formula; space group; case; method; remark; result; experiment
CdAlAsO; Pca21, No. 29; -; r2SCAN+rVV10; -; cell volume per atom 19 Å3/atom; -
Nb2Mo3; I4/mmm, No. 139; -; N12; -; density of states N(E) averaged over approximately E_F ± 0.2 eV 0.548 states/eV per atom; -
TiAlC2; P4/mmm; -; r²SCAN; -; "c13 136.4 GPa; c33 382.2 GPa; c44 98.39 GPa; Poisson's ratio (Voigt–Reuss–Hill average) 0.282; speed of sound (longitudinal, polycrystalline) 9.637 km/s; polycrystalline shear wave velocity 5.314 km/s"; -
Ta2O5; Cmmm; at 3 GPa; PBEsol; -; "maximum distance from O to its first-shell neighbors 2.186 Å; volume change -1.264 %"; -
post-perovskite MgGeO3; Cmcm; -; PBEsol; -; incompressibility 178 GPa; MgGeO3 (ilmenite, R-3): bulk modulus = 195 GPa (powder, isothermal, diamond anvil cell XRD)
NiNb2O6; C2/m, No. 12; -; LC-ωPBE; -; maximum site-projected spin moment 1.760 Bohr magnetons; -
SrCaPt2Ge6; Amm2, No. 38; on the lattice of BaSrPt2Ge6; HISS; -; calculated bandgap 0.0 eV; -
Pt2CuAl; P4/mmm; -; AM05; -; "density of states N(E) averaged over approximately E_F ± 0.2 eV 0.187 states/eV per atom; mean Fermi speed 6.203 10⁵ m/s"; -
Sn3Ge5; Amm2, No. 38; -; HSE06; -; density of states N(E) averaged over approximately E_F ± 0.2 eV 0.027 states/eV per atom; -
Al2TaC3; P-3m1; on the lattice of Zr2TaC3; PET-OMat-S (machine-learned potential); without LO-TO splitting; highest optical phonon frequency at Γ 514 cm⁻¹; -
ZrTi3C2S2; P3m1, No. 156; -; HSE06; -; density of states N(E) averaged over approximately E_F ± 0.2 eV 0.202 states/eV per atom; -
Ba4SeS2Te; Pmmm, No. 47; +0.5% uniaxial strain along [001]; MACE-MPA-0 (machine-learned potential); -; cell volume per atom 37 Å3/atom; -
MoZn4; Im-3m, No. 229; -; HISS; doubtful; cell volume per atom 23 Å3/atom; -
Ta2MoSe4Te2; P3m1; -; optB88-vdW; -; density of states N(E) averaged over approximately E_F ± 0.2 eV 0.752 states/eV per atom; -
Sc2Rh4Cu2B; I4/mmm; -; HSE06; -; minimum optical phonon frequency ω_min at the Γ point (imaginary modes negative) 112.5 cm⁻¹; -
BaLiIn3; I-4m2, No. 119; on the lattice of BaZnIn3; HSE06; -; minimum optical phonon frequency ω_min at the Γ point (imaginary modes negative) 51.51 cm⁻¹; -
Si2CGe; P63mc, No. 186; -0.75% biaxial strain in the (0001) plane; r²SCAN; -; strain component in the direction normal to (0001) 0.295 %; -
Cu3SbSe4; I-42m; -; r2SCAN+SOC; -; cell volume per atom 23 Å3/atom; volume = 22.59 Å³/atom (diffraction)
La6Sb2Se3S; C2, No. 5; -; HSEsol; -; density of states N(E) averaged over approximately E_F ± 0.4 eV 0.397 states/eV per atom; -
Ti4PtLi; P4/mmm, No. 123; -1.6% biaxial strain in the (110) plane; r²SCAN; -; strain component in the direction normal to (110) 1.109 %; -
AuCu7; Fm-3m, No. 225; -; GFN1-xTB (tight binding); without LO-TO splitting; highest optical phonon frequency at Γ 158 cm⁻¹; -
wurtzite CdSe; P63mc; +1% biaxial strain in the (10-10) plane; PBEsol; -; "E(ε) − E(0) 1.115 meV atom⁻¹; average in-plane stress (tensile positive) 0.698 GPa"; -
cristobalite-type BAsO4; -; +1.2% biaxial strain in the (110) plane; r²SCAN; -; "a 4.505 Å; unit cell dimension c 6.906 Å; D_calc 3.549 g/cc; ⟨d_NN⟩ 1.510 Å; shortest O–X distance (X in the first shell) 1.473 Å; maximum distance from O to its first-shell neighbors 1.473 Å"; "unstrained BAsO4 (I-4): a = 4.458, c = 6.796 Å; unstrained BAsO4 (tetragonal, I-4): density = 3.64 g/cm³ (298 K)"
AgInTe2O8; C2/m, No. 12; -1.5% biaxial strain in the (001) plane; BLYP; -; calculated bandgap 0.5 eV; -
MgHg4STe4; Imm2; -3% uniaxial strain along [001]; N12; -; minimum optical phonon frequency ω_min at the Γ point (imaginary modes negative) 12.11 cm⁻¹; -
ZrS2; R-3m; at 0.5 GPa; PBEsol on HSE06 bands+SOC; -; "one-third of the trace of the electron mobility tensor at 300 K 57.23 cm² V⁻¹ s⁻¹; electron mobility in the ab plane at 300 K 65.15 cm² V⁻¹ s⁻¹; μ_n (∥ c, T = 300 K) 41.40 cm² V⁻¹ s⁻¹; directionally averaged hole mobility at 300 K 25.20 cm² V⁻¹ s⁻¹; hole mobility in the ab plane at 300 K 11.71 cm² V⁻¹ s⁻¹; hole mobility along the c axis at 300 K 52.18 cm² V⁻¹ s⁻¹"; ZrS2 (C6 (CdI2 type), P-3m1): electron mobility = 4.3 cm²/(V s) (single crystal, 1.1e+18 carriers per cm³, in the basal plane, 298 K, Hall mobility, n-type)
SbTaO4; I41/a, No. 88; -; WC; -; conduction-band effective mass 0.84 m₀; -
La3LuS4F4; Imm2; -; r2SCAN-L; -; "directional harmonic mean hole mass ⟨1/m_h*⟩⁻¹ 0.587 m₀; formation energy referenced to the P63/mmc phases of LaSF and LuSF 19.99 meV atom⁻¹"; -
HfNbSi2C4; P3m1, No. 156; -; PBEsol; -; incompressibility 188 GPa; -
half-Heusler TaCoSn; F-43m, No. 216; -; TASK; -; conduction-band effective mass 1.15 m₀; -
ScPt6Al; P4/mmm, No. 123; -; r²SCAN; -; "phonon contribution to the basal-plane electrical resistivity at 300 K 21.30 μΩ·cm; phonon-induced electrical resistivity in the c direction at 300 K 24.08 μΩ·cm; electron-phonon interaction constant lambda 0.373; electron mean free path at 300 K 5.937 nm"; -
YAuAg; Cmcm, No. 63; -; optB88-vdW; -; formation energy -0.7 eV per atom; -